DFT results

According to DFT (r2SCAN), α-manganese arsenide has a mean atomic volume of 17.4 Å³ per atom. In experiments on MnAs (Pnma), the volume is 16.73 Å³/atom (diffraction).
According to r²SCAN+rVV10, Tl4CaO3 [P3m1] has a ρ of 9.26 g/cm³ and an E$_{coh}$ per atom of 3.85 eV/atom.